Cr3P (I-42m) by PET-OMat-S (machine-learned potential) (remark: without LO-TO splitting) -> highest zone-center phonon frequency 482 cm⁻¹
orthorhombic GeSi2N4 (No. 74), +1.6% (001) biaxial strain by GFN1-xTB (tight binding) (remark: without LO-TO splitting) -> highest zone-center phonon frequency 720 cm⁻¹
zinc blende SnGe, at p = 2 GPa by GFN1-xTB (tight binding) (remark: without LO-TO splitting) -> highest zone-center phonon frequency 240 cm⁻¹
monoclinic Pb3HfTi2O9 (No. 6) by MACE-MPA-0 (machine-learned potential) (remark: without LO-TO splitting) -> highest zone-center phonon frequency 808 cm⁻¹
tetragonal Re3P (No. 121) by MACE-MPA-0 (machine-learned potential) (remark: without LO-TO splitting) -> highest zone-center phonon frequency 453 cm⁻¹
HfZrMo2O8 (Pmmm) by PET-OMat-S (machine-learned potential) (remark: without LO-TO splitting) -> highest zone-center phonon frequency 662 cm⁻¹
Sn2GeSi (Pmm2), +2% biaxial strain in the (001) plane, other dimensions held by GFN1-xTB (tight binding) (remark: without LO-TO splitting) -> highest zone-center phonon frequency 325 cm⁻¹
Al5PAs2Sb2 (R3m) by DFT (LDA) (remark: without LO-TO splitting) -> highest zone-center phonon frequency 430 cm⁻¹
orthorhombic Al2PAs (No. 31) by GFN1-xTB (tight binding) (remark: without LO-TO splitting) -> highest zone-center phonon frequency 406 cm⁻¹
rock salt InAs by PET-OMAD-S (machine-learned potential) (remark: without LO-TO splitting) -> highest zone-center phonon frequency 125 cm⁻¹ [observed: InAs (zinc blende, F-43m): highest zone-centre phonon = 217.3 cm⁻¹ (300 K, Raman)]
marcasite-type RuSb2, -2% (001) biaxial strain by rev-vdW-DF2 (remark: without LO-TO splitting) -> highest zone-center phonon frequency 253 cm⁻¹
tetragonal Cd4CBr4 (No. 139) by SevenNet-l3i5 (machine-learned potential) (remark: without LO-TO splitting) -> highest zone-center phonon frequency 382 cm⁻¹
WSe2, two-dimensional (2D) nanosheet by GFN1-xTB (tight binding) (remark: without LO-TO splitting) -> highest zone-center phonon frequency 310 cm⁻¹
orthorhombic LiGaBr4 (No. 65) by SevenNet-0+D3(BJ) (machine-learned potential) (remark: without LO-TO splitting) -> highest zone-center phonon frequency 316 cm⁻¹
orthorhombic In3Pb (No. 65), keeping the In3Ga lattice by PET-OMAD-S (machine-learned potential) (remark: doubtful: it relaxed to a cell whose proportions differ from the given one's by over 8%; without LO-TO splitting) -> highest zone-center phonon frequency 136 cm⁻¹
cubic Cs2SeBr6 (No. 225), +1% biaxial strain parallel to (001), zero out-of-plane strain by DFT-PBEsol (remark: without LO-TO splitting) -> highest zone-center phonon frequency 217 cm⁻¹
orthorhombic TiSi (No. 65), uniaxial strain ∥ [010]: +2%, transverse dimensions constant by MACE-MPA-0 (machine-learned potential) (remark: without LO-TO splitting) -> highest zone-center phonon frequency 367 cm⁻¹
cubic Zn2HfO4 (No. 227) by SevenNet-0+D3(BJ) (machine-learned potential) (remark: without LO-TO splitting) -> highest zone-center phonon frequency 778 cm⁻¹
Hf3Mo2N5 (R-3m) by PET-OMat-S (machine-learned potential) (remark: without LO-TO splitting) -> highest zone-center phonon frequency 578 cm⁻¹
rhombohedral IrCo3Si4 (No. 146), +2% uniaxial strain parallel to [0001] by GFN1-xTB (tight binding) (remark: without LO-TO splitting) -> highest zone-center phonon frequency 386 cm⁻¹
MgB2HfO6 (R-3) by DFT-PBEsol (remark: without LO-TO splitting) -> highest zone-center phonon frequency 1226 cm⁻¹
rhombohedral PFeNi2O6 (No. 146) by MACE-MPA-0 (machine-learned potential) (remark: without LO-TO splitting) -> highest zone-center phonon frequency 732 cm⁻¹
trigonal Cs2CuGaCl6 (No. 164) by PET-OMAD-S (machine-learned potential) (remark: without LO-TO splitting) -> highest zone-center phonon frequency 270 cm⁻¹
Nb3Si5C4Ge4 (Pm) by PET-OMat-S (machine-learned potential) (remark: without LO-TO splitting) -> highest zone-center phonon frequency 878 cm⁻¹
Sc2TeSe (P3m1) by PBE+D3(BJ) (remark: without LO-TO splitting) -> highest zone-center phonon frequency 275 cm⁻¹
trigonal PtAl2 (No. 164) by PET-OMat-S (machine-learned potential) (remark: without LO-TO splitting) -> highest zone-center phonon frequency 386 cm⁻¹
tetragonal RbInZr2O6 (No. 121), at p = 2 GPa by DFT-PBE (remark: without LO-TO splitting) -> highest zone-center phonon frequency 760 cm⁻¹
cubic InBSF4 (No. 216) by DFT-PBE (remark: doubtful; without LO-TO splitting) -> highest zone-center phonon frequency 1008 cm⁻¹
tetragonal NbZrSi2O8 (No. 82) by MACE-MPA-0 (machine-learned potential) (remark: without LO-TO splitting) -> highest zone-center phonon frequency 798 cm⁻¹
spinel ZnCr2S4 (No. 227) by DFT-PBE (remark: without LO-TO splitting) -> highest zone-center phonon frequency 366 cm⁻¹
otavite (CdCO3), +4.5% biaxial strain parallel to (0001), zero out-of-plane strain by DFT-PBEsol (remark: without LO-TO splitting) -> highest zone-center phonon frequency 1330 cm⁻¹ [observed: unstrained CdCO3 (R-3c): highest zone-centre phonon = 1393 cm⁻¹ (powder, Raman at ambient conditions)]
orthorhombic SnSiO4 (No. 65) by DFT (LDA) (remark: without LO-TO splitting) -> highest zone-center phonon frequency 844 cm⁻¹